formula & symmetry & system & theory & remark & result & experiment \\
\hline
monoclinic C4H12CuN2O4 & P2_1/c & 1 GPa & rVV10 & doubtful: two programs disagree under rVV10 & hole effective mass (harmonic mean over directions) 5.191 m_e & - \\
Ga3AlN4 & Cm & - & PBEsol & - & formation energy per atom -0.85 eV/atom & - \\
rhombohedral GaCoF6 & R-3 & - & PBEsol & - & compression modulus 35 GPa & - \\
cubic MoCr4Zn & F-43m & - & optPBE-vdW & - & atomic volume 12.9 A^3/atom & - \\
Na2TiWN4 & I-4 & - & PBEsol+DMFT & - & maximum long-time d-shell magnetic moment in the paramagnetic phase 0.000 μ_B; largest unscreened (instantaneous) d-shell local moment 1.338 μ_B & - \\
Ag9NTe3 & Pm-3m & - & PBEsol & - & density of electronic states g(E) within roughly 0.4 eV on either side of the Fermi level 0.264 states/eV per atom; G_VRH 10.01 GPa; modulus of elasticity (Hill average) 28.82 GPa; stiffness matrix element C11 86.08 GPa; stiffness matrix element C12 76.80 GPa; stiffness matrix element C44 16.65 GPa & - \\
monoclinic N & P2_1 & - & B1WC & - & calculated Eg (direct) 9.012 eV & N2 (Pa-3): optical gap = 8.5 eV (film, 6 K, VUV absorption) \\
orthorhombic MnFe2In3 & Cmmm & - & r2SCAN & - & total magnetic moment per atom 1.40 Bohr magnetons per atom & - \\
Ca2MgPt4Ge3 & P-4m2 & -1% biaxial strain in the (110) plane & TM & - & density of electronic states g(E) within roughly 0.2 eV on either side of the Fermi level 0.540 states/eV per atom & - \\
monoclinic CrCu5 & Cm & - & PBEsol & - & ρ 8.775 g/cm3; average nearest-neighbour interatomic distance 2.476 Å; a-axis lattice constant 4.955 Å; b-axis lattice constant 8.415 Å; cell parameter along the c axis 6.827 Å; β angle of the conventional unit cell 100.6 deg & - \\
tetragonal Sr2Co4CuSb3 & P-4m2 & - & PBEsol+DMFT & - & maximum long-time d-shell magnetic moment in the paramagnetic phase 0.800 μ_B; largest unscreened (instantaneous) d-shell local moment 1.515 μ_B; quasi-particle mass in units of the bare band mass 2.070 & - \\
Bi2In2Te3S3 & Pm & - & rVV10 & - & atomic volume 29.9 A^3/atom & - \\
rhombohedral In2B2N3P & R3m & - & r2SCAN+rVV10 & - & a-axis lattice constant 2.871 Å; cell parameter along the c axis 39.56 Å; ρ 5.721 g/cm3; average nearest-neighbour interatomic distance 1.810 Å & - \\
tetragonal Na2SiMoN4 & I-4 & ε_biax = +1.5% in the (001) plane & PBEsol & - & atomic volume 13.7 A^3/atom & - \\
hexagonal TiMnAs & P-62m & ↑↑ spin arrangement & PBEsol & doubtful: the average over energy may be far from the value at the Fermi level itself, and can even change the other way & density of electronic states g(E) within roughly 0.2 eV on either side of the Fermi level 0.741 states/eV per atom & - \\
hexagonal Ti2TaC & P6_3/mmc & 15 GPa & r2SCAN+SOC & - & calculated energy band gap 0.00 eV & - \\